Computed values

r2SCAN+D3(BJ)+SOC run on AgNTi₂Zr [P4/mmm], under uniaxial strain of +1% in the [110] direction finished: volume = 15.2 Å³/atom
HSE06 run on BaCu2O3 [Cmmm] finished: volume = 15.0 Å³/atom
LDA run on AsO₂Y₂ [I4/mmm] finished: volume = 17.2 Å³/atom
rVV10 run on CBrN [Pmmn], at 8 GPa finished: volume = 15.9 Å³/atom
r²SCAN run on Nb2CN [Pmma] finished: volume = 10.9 Å³/atom
PBEsol run on ordered LiVSe₀.₅S₂.₅ [P1] (remark: doubtful: it relaxed to a cell whose proportions differ from the given one's by over 8%) finished: volume = 21.5 Å³/atom
r²SCAN run on rock-salt TiC [Fm-3m], +2% uniaxial strain along [111] finished: volume = 10.2 Å³/atom [measured: unstrained TiC (Fm-3m): volume = 10.13 Å³/atom (diffraction)]
PBEsol run on Ca₂O₇P₂ [C2/m] finished: volume = 13.0 Å³/atom [measured: Ca2O7P2 (P41): volume = 12.27 Å³/atom (diffraction)]
optB88-vdW run on GeHfO₈Si₂ [Cmm2], at 3 GPa finished: volume = 9.4 Å³/atom
PBEsol run on Ba₂Cd₂Sr [P3̄m1] finished: volume = 40.1 Å³/atom
PET-OMat-S (machine-learned potential) run on Al₂As₃In₄P₃ [P3m1] finished: volume = 25.9 Å³/atom
revPBE0 run on ordered PbSe₀.₂Te₀.₈ [C2/m] finished: volume = 34.2 Å³/atom
vdW-DF-cx run on BBr3 [P63/m], at 2 GPa finished: volume = 24.4 Å³/atom [measured: BBr3 (P63/m) at ambient pressure: volume = 30.65 Å³/atom (diffraction)]
r²SCAN run on AgCuMgSe₂ [P2/c] finished: volume = 22.3 Å³/atom
HISS+SOC run on WH [P63/mmc], -4.5% biaxial strain in the (0001) plane finished: volume = 8.1 Å³/atom
PBEsol run on ordered Sc₀.₅Al₀.₅N [Pmc2₁], under uniaxial strain of -0.75% in the [010] direction finished: volume = 11.7 Å³/atom